Calculated properties

According to DFT (r2SCAN), As substituting for Si in Ir2Si (space group Pnma) (1 in 8) has a substitution energy of 2.02 eV.

According to DFT (LDA), Cd substituting for Sb in SnSbAs2 (space group R3m) (1 in 7) (remark: doubtful: the average over energy may be far from the value at the Fermi level itself, and can even change the other way) has an electronic DOS in a window of about ±0.4 eV centered on the Fermi energy of 0.396 states/eV per atom.

At the hybrid DFT (HSE06) level, a neutral Mg-on-Ag antisite in MgAg2GeTe4 (space group I-42m) (32-atom cell) shows a theoretical HOMO-LUMO gap of 0.000 eV.

According to DFT-PBEsol, a substitutional Sn impurity at the Ti site in scandium titanium oxide ScTiO (space group P4/nmm) (1 in 8) has an electronic DOS in a window of about ±0.4 eV centered on the Fermi energy of 0.703 states/eV per atom.

At the DFT-PBEsol level, the (11-20) surface of SrPtAl2 (space group R-3m) (4.3 Å film) shows a theoretical band gap of 0.00 eV.

According to HSE12, 2H-AgNiO2 (space group P63/mmc) has a largest single-site spin moment (m_max) of 1.291 Bohr magnetons. When AgNiO2 (2H delafossite, charge-ordered tripled cell, P6322) is measured, the ordered moment is 1.552 μB (for Ni, 4 K, neutron powder diffraction).

At the PET-OMat-S (machine-learned potential) level, a substitutional K impurity at the Sr site in Sr-Mg-Ag compound SrMg₆Ag₂ (space group P4/mmm) (1 in 4) shows a substitution energy of 1.27 eV.

According to HSE03, the scandium aluminum gallium oxide Sc₆AlGaO₂ (space group Fmmm) has a V/N of 17.0 A^3/atom.

At the DD-r²SCANH level, a substitutional Li impurity at the Mg site in α-magnesium sesquicarbide (1 in 16) (remark: doubtful: the run may have ended in a false, metastable or unconverged electronic or spin state) shows a theoretical widest gap in the density of states around E_F of 2.280 eV, a net spin magnetisation per cell of 0.500 Bohr magnetons and a largest single-site spin moment (m_max) of 0.023 Bohr magnetons.

According to DFT (r2SCAN), the Ba-Au-In compound BaAu₂In (space group R3̄m) has an electronic DOS in a window of about ±0.4 eV centered on the Fermi energy of 0.516 states/eV per atom.

At the WC level, a neutral Nb interstitial in TaNbO5 (space group P2/m) (28-atom cell, from the pure elements) (remark: doubtful: it includes the strain energy of another functional's geometry) shows a formation energy E_f of 0.26 eV.

At the hybrid DFT (HSE06) level, a substitutional Bi impurity at the Te site in Cu₃NbS₂Te₂ (space group Cmm2) (1 in 8) (remark: doubtful: it includes the strain energy of another functional's geometry) shows a substitution energy of 2.16 eV.